DFT results

formula, space group, case, method, remark, result, experimental value
SnGe₃O₄, "P1, #1", +0.75% biaxial strain parallel to (001), r2SCAN+rVV10, -, volume 17 Å³ per atom, -
RhNbO4, Cmmm, -, PBEsol+DMFT, -, largest lasting moment of a d shell in the paramagnet 0.046 μB; largest instantaneous moment of a d shell 1.326 μB, -
CdB2ZrS3O3, P1, -, AM05, doubtful, hole mass (harmonic mean over directions) 2.179 m_e, -
AgAu2Cu5, Cmmm, -, SCAN, doubtful: it includes the strain energy of another functional's geometry, energy of formation -0.1 eV per atom, -
MgZn₄STe₄, "I4̄, #82", -, r2SCAN+D3(BJ), -, volume 27 Å³ per atom, -
P₄SeS, "P1̄, #2", -, rVV10, -, shear modulus (Hill average) 16.33 GPa; Young's modulus (Hill average) 39.97 GPa; highest zone-centre vibration of the computed cell 482.6 cm⁻¹; energy of mixing from P2Se and P2S in the C2/m structure -1.750 meV/atom; Poisson's ratio (Hill average) 0.224, -
V₂In₃, "C2/m, #12", -, DFT-PBEsol, -, bulk modulus 93 GPa, -
SrAg3Ga, I4mm, -, MS1, -, density of states within about 0.2 eV of the Fermi level 0.440 states/eV per atom, -
In₅GaAs₂Sb₄, "C2, #5", -, DFT-PBEsol, -, bulk modulus 48 GPa, -
Zr₂PtSi₂, "Immm, #71", -, AM05, -, energy of formation -1.1 eV per atom, -
Au₂InSn₇, "P1, #1", -, PET-OMat-S (machine-learned potential), -, shear modulus (Hill average) 11.47 GPa; Young's modulus (Hill average) 32.02 GPa; highest zone-centre vibration of the computed cell 129.9 cm⁻¹; energy of mixing from AuSn4 and AuIn4 in the Ccce structure -7.319 meV/atom; Poisson's ratio (Hill average) 0.396; longitudinal speed of sound in a polycrystal 2.804 km/s, -
LuZrPd₂Sb₂, "P3̄m1, #164", -, DFT (LDA), -, density of states within about 0.2 eV of the Fermi level 0.538 states/eV per atom, -
PtSb₂, "Fm3̄m, #225", -, rev-vdW-DF2, -, volume 25 Å³ per atom, PtSb2 (Pa-3): volume = 22.28 Å³/atom (diffraction)
InAlSSe, Pm, -, HSE06+D3, -, highest zone-centre vibration of the computed cell 448.2 cm⁻¹, -
cubic InN, -, +2.4% biaxial strain parallel to (001), GFN1-xTB (tight binding), -, volume 18 Å³ per atom, unstrained InN (P63mc): volume = 15.39 Å³/atom (diffraction)
GeSi₆C, "R3m, #160", at p = 10 GPa, DFT (r2SCAN), -, volume 17 Å³ per atom, -